Simulation summary

Q: What does HSE06+D3(BJ) give for a freestanding sheet of monoclinic W3S4Te2 in Cm, No. 8 (layer count 2)?
A: The calculated band gap is 0.80 eV.

Q: What does HSE12s give for tetragonal KLiCrO4 in I-4, No. 82?
A: The calculated band gap is 4.83 eV.

Q: What does hybrid DFT (HSE06) give for orthorhombic Hf4TiC2N3 in Immm, No. 71?
A: The calculated band gap is 0.00 eV.

Task: estimate the hybrid DFT (HSE06) result for a (010) slab of monoclinic Cu2CdSiSe3Te in Cm, No. 8 (8.2 Å thin film).
Answer: calculated band gap 2.28 eV

Q: What does DFT-PBEsol give for the (100) surface of Ga4AlSb5 in I-4m2 (8.7 Å film)?
A: The calculated band gap is 0.53 eV.
Experiment gives Al0.2Ga0.8Sb (alloy, F-43m) a band gap of 0.94 eV (300 K, cast ingot, p-type 8.6e17 to 2.8e18 cm-3, optical).

Task: estimate the DFT-PBEsol result for a (11-20) slab of rhombohedral TiAlN2 in R-3m, No. 166 (7.2 Å thin film).
Answer: calculated band gap 0.00 eV

Q: What does HSE12s give for the (11-20) surface of Ca2AgAuAs2 in P-6m2 (4.4 Å film)?
A: The calculated band gap is 1.00 eV.

Q: What does hybrid DFT (HSE06) give for a (100) slab of monoclinic IrSi (iridium monosilicide) in P21/c, No. 14 (4.2 Å thin film)?
A: The calculated band gap is 0.00 eV.

Task: estimate the HSE12 result for SnGeTe3 in Ima2.
Answer: calculated band gap 0.00 eV

Task: estimate the DFT (r2SCAN) result for a (010) slab of monoclinic Ba2In2Bi2P in C2/m, No. 12 (4.3 Å thin film).
Answer: calculated band gap 0.00 eV

Task: estimate the hybrid DFT (HSE06) result for a (110) slab of monoclinic InAlS2 in C2/m, No. 12 (10.1 Å thin film).
Answer: calculated band gap 0.84 eV

Task: estimate the TPSSh result for Ti3Pt2NiGe3 in Imm2.
Answer: calculated band gap 1.12 eV

Q: What does DFT-PBEsol give for a (100) slab of tetragonal NpOSe in P4/nmm, No. 129 (7.6 Å thin film) (remark: doubtful)?
A: The calculated band gap is 0.00 eV.

Task: estimate the PBEsol+DMFT result for a (100) slab of orthorhombic ScPd4Au in Cmmm, No. 65 (4.0 Å thin film).
Answer: calculated band gap 0.00 eV

Q: What does DFT-PBEsol give for a (110) slab of tetragonal TiTaIr2 in P4/mmm, No. 123 (10.2 Å thin film)?
A: The calculated band gap is 0.00 eV.

Task: estimate the hybrid DFT (HSE06) result for tetragonal Rh4PtGa5 in P4/mmm, No. 123.
Answer: calculated band gap 0.00 eV

Task: estimate the optB86b-vdW result for monoclinic Sr2AlGeAs in P21/m, No. 11.
Answer: calculated band gap 0.15 eV

Q: What does hybrid DFT (HSE06) give for monoclinic Sr2CuGe2 in C2/m, No. 12?
A: The calculated band gap is 0.00 eV.

Task: estimate the hybrid DFT (HSE06) result for a (010) slab of orthorhombic Ag7Zn2Ga2 in Imm2, No. 44 (5.9 Å thin film).
Answer: calculated band gap 0.00 eV

Q: What does DFT (r2SCAN) give for a (001)-oriented slab of CoRh2Te4 (with a thickness of about 12 Å, orientation given in the ordered crystal's own axes)?
A: The calculated band gap is 0.00 eV.

Task: estimate the HSE12 result for a freestanding sheet of monoclinic ScGe2Sb3Te8 in Cm, No. 8 (layer count 2).
Answer: calculated band gap 0.00 eV

Task: estimate the hybrid DFT (HSE06) result for Cu2GeTe3 in Imm2.
Answer: calculated band gap 0.00 eV

Task: estimate the DFT-PBEsol result for the (0001) surface of Mg4PdZn2 in R-3m (21.6 Å film).
Answer: calculated band gap 0.00 eV

Task: estimate the OFR2 result for rhombohedral LaPdGaAl in R3m, No. 160.
Answer: calculated band gap 0.00 eV

Task: estimate the hybrid DFT (HSE06) result for tetragonal HfZrAg in P4/mmm, No. 123.
Answer: calculated band gap 0.00 eV

Q: What does optB86b-vdW give for β-zinc orthoarsenite?
A: The calculated band gap is 3.71 eV.

Q: What does hybrid DFT (HSE06) give for a (001) slab of layered perovskite distrontium ruthenate in I4/mmm, No. 139 (12.7 Å thin film)?
A: The calculated band gap is 0.00 eV.

Q: What does DFT-PBEsol give for CaPdIn4 in Cmcm?
A: The calculated band gap is 0.00 eV.

Q: What does hybrid DFT (HSE06) give for monoclinic ScNbO4 (scandium niobate) in C2/m, No. 12?
A: The calculated band gap is 4.90 eV.
Experimentally, ScNbO4 (monoclinic wolframite-type, P2/c) has a band gap of 4.8 eV (powder, UV-vis diffuse reflectance).

Q: What does hybrid DFT (HSE06) give for the (110) surface of AlN in P42/mnm (9.4 Å film)?
A: The calculated band gap is 3.43 eV.
Measurements on bulk AlN (hexagonal) find a band gap of 6.2 eV (300 K, direct).

Task: estimate the hybrid DFT (HSE06) result for a (010) slab of orthorhombic Pb2CdSSe2 in Imm2, No. 44 (8.9 Å thin film).
Answer: calculated band gap 1.40 eV

Q: What does HISS give for cubic CrMn2Si in Fm-3m, No. 225 (remark: doubtful)?
A: The calculated band gap is 0.43 eV.